formula	symmetry	case	method	theoretical band gap [eV]	observed
TaVO5	P2_1/m, #11	+1.5% (010) biaxial strain	GGA-PBEsol	1.59	-
CdAl2O4	Fd-3m, #227	lattice fixed to that of ZnAl2O4	DFT-LDA	3.13	-
rock-salt PbTe	Fm-3m	at 1.5 GPa	GW (G₀W₀@PBE)	0.84	PbTe (cubic, Fm-3m) at ambient pressure: band gap 0.29 eV (300 K)
Cs2ClBr	P4/mmm	-1.5% biaxial strain in the (001) plane	GW (G₀W₀@PBEsol)	7.24	-
In4TeSeS2	P3m1, #156	-	PBE+D3(BJ)	0.15	-
zinc-blende CdTe	F-43m	-0.5% biaxial strain in the (110) plane	GW (G₀W₀@PBE)	1.46	unstrained CdTe (F-43m): band gap 1.5 eV (bulk)
InGa4N5	R3m	-	r²SCAN	1.11	InGa4N5 (alloy, P63mc): band gap 2.66 eV (film, 45 nm, band-edge photoluminescence peak)
GaAlB2N4	Cm	-2% biaxial strain in the (100) plane	r²SCAN	4.50	-
ScGaN2	R-3m	on the lattice of ScInN2	GGA-PBEsol	0.65	-
Fe2Ni5	C2/m, #12	-	GGA-PBEsol	0.00	-
WSeTe	P-6m2	-	GW (G₀W₀@PBE)	0.98	-
GaB3N3P	P3m1, #156	lattice fixed to that of AlB3N3P	GW (G₀W₀@PBE)	1.17	-
RuCo	Cmmm	-	optB88-vdW	0.00	-
ScInO3	R3c, #161	lattice fixed to that of InGaO3	HSE	5.03	-
Cd2InVO6	C2/m, #12	-	HSE	2.53	-
Hf2SiN4	Fd-3m, #227	-	HSEsol	0.00	-
GaAlN2	Pmn2_1, #31	-	PBE0@PBE	4.95	-
W2N	P-31m, #162	+2% (0001) biaxial strain	PW91	0.00	-
SnSb2Te4	-	sheet, biaxial strain ε∥ = +0.75%	HSE06@PBE	0.87	-
W2SSe3	P-3m1, #164	P-3m1 ordered phase, 20% dissimilar pairs	GFN1-xTB (tight binding)	0.87	-
TaMoCo4Ni2	Amm2, #38	-0.8% (010) biaxial strain	DFT-LDA	0.00	-
cubic Ba2BiTaO6	-	-	SCAN	3.00	Ba2BiTaO6 (R-3): band gap 3.2 eV (film, 40 nm, optical absorption)
B2 IrAl	Pm-3m, #221	at 8 GPa	GGA-PBE	0.00	-
SnGe	P-3m1	-	GGA-PBEsol	0.00	-
2H delafossite CuAlO2	-	-3.6% (0001) biaxial strain	GGA-PBEsol	1.95	-
Co6PtNi	P-6m2, #187	-	BLYP	0.00	-
InAlPAs	R3m	-	GW (G₀W₀@PBE)	1.30	-
Nb2WMoO8	C2/m, #12	+0.8% (100) biaxial strain	RPBE	0.00	-
rutile TiO2	-	-	GW (G₀W₀@LDA)	3.19	band gap 3.0 eV (rutile)
WMo3S6Se2	Pm, #6	uniaxial strain ε = +1% along [010]	WC	0.80	-
Rb5PI2	P4/mmm, #123	at 0.5 GPa	PBE0@PBE	1.95	-
SiC	P3m1, #156	+3% (10-10) biaxial strain	GW (G₀W₀@PBE)	2.18	unstrained SiC (phase not stated): band gap 2.3 eV (298 K, one of two polymorphs)